First-principles data

6H-silicon carbide / DFT (r2SCAN) / theoretical energy gap: 2.40 eV [lab value: band gap = 3.0 eV (6H, UV-Vis-NIR transmission)]
aluminum tantalate (space group Cmc21), +1.5% biaxial strain in the (001) plane / HSEsol / theoretical energy gap: 4.45 eV
HfN3TiZr (space group P3m1) / SCAN / theoretical energy gap: 0.00 eV
CdSnSSe (space group P4/mmm) / DFT (PBE) / theoretical energy gap: 0.00 eV
demicheleite-(Cl) (bismuth sulfochloride), +4.5% uniaxial strain along [001] / HSE06@PBE / theoretical energy gap: 2.52 eV [lab value: unstrained BiSCl (Pnma): band gap = 1.9 eV (powder)]
lead zirconate (space group I4/m) / DFT (PBE) / theoretical energy gap: 2.43 eV
Hf3TiO8 (space group I-42m) / hybrid DFT (HSE06) / theoretical energy gap: 5.05 eV
S5Se3W4 (space group P3m1), -3% biaxial strain in the (0001) plane, other dimensions held / HSE06@PBE / theoretical energy gap: 1.11 eV
Al2NiRu (space group P4/mmm), at 6 GPa / revPBE / theoretical energy gap: 0.00 eV
Ba2O6SbTa (space group P4/mmm) / SCAN / theoretical energy gap: 0.00 eV
GeSi3TaTi (space group C2), at 6 GPa / DFT (PBE) / theoretical energy gap: 0.00 eV
MoS8W3 (space group R3m), -0.75% biaxial strain in the (0001) plane / hybrid DFT (HSE06) / theoretical energy gap: 1.47 eV [lab value: Mo0.25W0.75S2 (R3m): optical gap = 1.9 eV (nanostructure, 1 layer, 295 K, reflectance contrast)]
B2CoFe (space group I-4m2), +2% uniaxial strain along [100], other dimensions held / DFT (PBEsol) / theoretical energy gap: 0.00 eV
Al5Au4Cu (space group P-6m2) / r²SCAN+rVV10 / theoretical energy gap: 0.00 eV
C4HfSi3 (space group P3m1) / DFT (PBEsol) / theoretical energy gap: 0.88 eV
AgTaO3 (space group C2/c) / HSE06+D3(BJ)-ATM / theoretical energy gap: 3.52 eV